Computed values

CdI2-type ytterbium diiodide
functional: rVV10
remark: doubtful: two programs disagree under rVV10
calculated lowest direct band-gap energy E_dir: 0.680 eV

Na2PdNiH6 (space group P-3m1)
functional: PBEsol
remark: doubtful
Poisson's ratio (Voigt–Reuss–Hill average): 0.300

C12H12Br2Cl2CuN2 (space group No. 2), +3% biaxial strain parallel to (001)
functional: PBEsol+DMFT
largest long-lived d-shell local moment in the paramagnetic state: 0.207 Bohr magnetons
largest instantaneous d-shell magnetic moment: 0.491 Bohr magnetons

Zn4BeTe5 (space group No. 82)
functional: v2-sregTM
hole effective mass (harmonic mean over directions): 0.258 m₀

HgAgSI (space group No. 51), ε_biax = +2.4% in the (001) plane, all other strains zero
functional: r2SCAN
total energy per atom referenced to zero strain: 6.214 meV/atom
average in-plane normal stress (+ tensile, − compressive): 1.351 GPa

RhRbCs3O4 (space group No. 8), under +1.8% shear between [010] and [100]
functional: PBEsol
net spin moment: 0.33 μB/atom

CdSn2S3 (space group No. 65), Amm2 configuration
functional: r²SCAN+D3(BJ)
V/N: 22.6 Å³/atom

C4H6N6O3 (space group No. 15), at a pressure of 2 GPa
functional: r²SCAN+D3(BJ)-ATM
hole effective mass (harmonic mean over directions): 3.621 m₀

Sc2Si2O7 (space group P21/c)
functional: r2SCAN
density: 3.404 g/cm3
avg. NN distance rNN: 1.708 Å
a-axis lattice constant: 4.686 Å
cell parameter along the b axis: 10.20 Å
unit-cell edge length c: 5.303 Å
angle between the a and c axes of the conventional cell: 96.70 degrees
measured: Sc2Si2O7 (thortveitite, C2/m): density = 3.3 g/cm³

HfFeF6 (space group No. 148)
functional: MACE-MPA-0 (machine-learned potential)
isotropic shear modulus μ (Hill approximation): 15.58 GPa
Young's modulus (Voigt–Reuss–Hill average): 40.39 GPa
Poisson's ratio (Voigt–Reuss–Hill average): 0.296
longitudinal acoustic velocity (polycrystalline average): 3.602 km/s
polycrystalline transverse sound velocity: 1.938 km/s
Debye temperature from elastic constants: 248.5 K

divanadium trisulfide (space group No. 167)
functional: r2SCAN
density: 4.226 g/cm3
avg. NN distance rNN: 2.332 Å
a-axis lattice constant: 5.688 Å
unit-cell edge length c: 16.67 Å
average of the 4 shortest interatomic distances from the S site: 2.357 Å
measured: V2S3 (phase not stated): density = 4.72 g/cm³ (294 K)

Ta2Nb2C5 (space group Cm), +1.2% biaxial strain in the (001) plane
functional: PET-OMat-S (machine-learned potential)
V/N: 12.4 Å³/atom

indium(II) selenide (space group No. 12), [100] axis strained uniaxially by +2%
functional: HSE06+D3
V/N: 27.7 Å³/atom

SbSe (space group Imm2), -4.5% biaxial strain in the (010) plane
functional: LDA
DOS within ~0.2 eV of EF: 0.117 states/eV per atom

CH8N4O4S (space group No. 2)
functional: rVV10
calculated bandgap energy: 5.11 eV

Pb2GeSi (space group No. 160), constrained to the Sn2GeSi lattice
functional: r2SCAN
DOS within ~0.2 eV of EF: 0.176 states/eV per atom

B2 YAu
functional: PBEsol
V/N: 22.3 Å³/atom
measured: volume = 22.54 Å³/atom (diffraction)

ZrHfSi2O8 (space group No. 6), constrained to the HfZrTi2O8 lattice
functional: r2SCAN
remark: doubtful
conduction-band effective mass: 2.49 m₀

Cu2N2C2SO (space group No. 6)
functional: SevenNet-l3i5+D3(BJ) (machine-learned potential)
remark: doubtful: it relaxed to a cell whose proportions differ from the given one's by over 8%
isotropic shear modulus μ (Hill approximation): 5.37 GPa
Young's modulus (Voigt–Reuss–Hill average): 14.59 GPa
Poisson's ratio (Voigt–Reuss–Hill average): 0.357
longitudinal acoustic velocity (polycrystalline average): 2.736 km/s
polycrystalline transverse sound velocity: 1.290 km/s
Debye temperature from elastic constants: 176.8 K

C7H4BrNO (space group P21)
functional: HSE06+BSE
binding energy of the first direct exciton: 1.066 eV
lowest dipole-allowed exciton energy: 2.687 eV

AuCaAs (space group No. 187)
functional: PBEsol+D3(BJ)
V/N: 21.2 Å³/atom

Al6Ba4O12Te (space group No. 217)
functional: PBEsol
V/N: 19.4 Å³/atom

RuMg6S6O2 (space group No. 139)
functional: PET-OMat-S (machine-learned potential)
lowest optical phonon frequency at Γ (imaginary shown as negative): -207.4 cm-1

C4H5N3Se5 (space group No. 2)
functional: rVV10
density: 3.056 g/cm3
avg. NN distance rNN: 1.433 Å
a-axis lattice constant: 7.428 Å
cell parameter along the b axis: 8.008 Å
unit-cell edge length c: 10.06 Å
mean distance between the Se site and its first-shell neighbors: 1.711 Å

Rh4AuCd3 (space group P4/mmm)
functional: r2SCAN
V/N: 16.3 Å³/atom

GaPt2YCa (space group No. 44)
functional: r²SCAN-L
DOS within ~0.2 eV of EF: 0.642 states/eV per atom

Ti3Si (space group No. 59)
functional: MACE-MPA-0 (machine-learned potential)
V/N: 15.5 Å³/atom

Cu3Ni4LuO12 (space group No. 204)
functional: SevenNet-0 (machine-learned potential)
isotropic shear modulus μ (Hill approximation): 34.74 GPa
Young's modulus (Voigt–Reuss–Hill average): 95.36 GPa
single-crystal elastic constant C11: 175.5 GPa
single-crystal elastic constant C12: 99.21 GPa
single-crystal elastic constant C44: 32.63 GPa
Poisson's ratio (Voigt–Reuss–Hill average): 0.372

AgCuSe2 (space group P21/c)
functional: MACE-MPA-0 (machine-learned potential)
heat of formation: -0.06 eV/atom

Ge8SiC7 (space group No. 156)
functional: r²SCAN+rVV10
DOS within ~0.4 eV of EF: 0.228 states/eV per atom

CuSn2O3 (space group No. 59)
functional: HSE06+D3(BJ)
calculated bandgap energy: 0.00 eV

layered perovskite distrontium titanate, [110] axis strained uniaxially by +4.5%
functional: HSE03
calculated bandgap energy: 3.05 eV
measured: unstrained Sr2TiO4 (K2MgF4-type layered perovskite, I4/mmm): band gap = 3.46 eV (powder, diffuse reflectance spectroscopy)